HSE06 gives the point defect Be_Si in Hf5Si3 (#193) (1-in-12 replacement) a density of states within about 0.4 eV of the Fermi level of 0.355 states/eV per atom.

PBEsol predicts that Mn4NiCo3 (#229) has a density of states within about 0.4 eV of the Fermi level of 0.882 states/eV per atom, a spin polarisation near the Fermi level of 47.69 % and a largest spin moment on one atom of 2.975 μB.

HSE06 gives the point defect F_N (site 1 of 5) in WTa5CN5 (#6) (1-in-10 replacement) a density of states within about 0.4 eV of the Fermi level of 0.222 states/eV per atom.

PBEsol gives the point defect Au_Al in Al12Mn (#204) (Au doping level: 4.17%) a density of states within about 0.4 eV of the Fermi level of 0.341 states/eV per atom.

r²SCAN predicts that the neutral point defect Ti_Ba in RuTiBa2O6 (#139) (periodic cell with 30 atoms) has a density of states within about 0.4 eV of the Fermi level of 0.196 states/eV per atom, a spin polarisation near the Fermi level of -85.00 %, a net spin moment of the cell of 4 μB and a largest spin moment on one atom of 1.069 μB.

rMS-RPBEl predicts that manganese mononitride (#139) has a density of states within about 0.4 eV of the Fermi level of 0.344 states/eV per atom and a largest spin moment on one atom of 3.238 μB. In the lab, MnN (theta-MnN, tetragonally distorted NaCl type, I4/mmm) shows an ordered moment of 3.3 μB (for Mn, 300 K, neutron powder diffraction).

MS1 predicts that the point defect Sn_In (6-fold site) in In3S4 (#141) (1-in-12 replacement) has a density of states within about 0.4 eV of the Fermi level of 0.256 states/eV per atom.

PBEsol predicts that the neutral point defect V_Fe in cubic Laves phase Fe2La (periodic cell with 24 atoms) has a density of states within about 0.4 eV of the Fermi level of 1.158 states/eV per atom, a spin polarisation near the Fermi level of -45.10 %, a net spin moment of the cell of 24.13 μB and a largest spin moment on one atom of 1.951 μB.

SOGGA11 predicts that RuPd3La2Ge4 (#115) has a density of states within about 0.4 eV of the Fermi level of 0.497 states/eV per atom.

r²SCAN gives the neutral point defect Ta_W (site 1 of 2) in W2Nb3TaC3 (#156) (periodic cell with 36 atoms) a density of states within about 0.4 eV of the Fermi level of 0.365 states/eV per atom.

r²SCAN predicts that Ir3Ti3Si2Ge (#174) has a density of states within about 0.4 eV of the Fermi level of 0.611 states/eV per atom.

r²SCAN predicts that the point defect Cd_In in InZnPd2 (#123) (1-in-8 replacement) has a density of states within about 0.4 eV of the Fermi level of 0.358 states/eV per atom.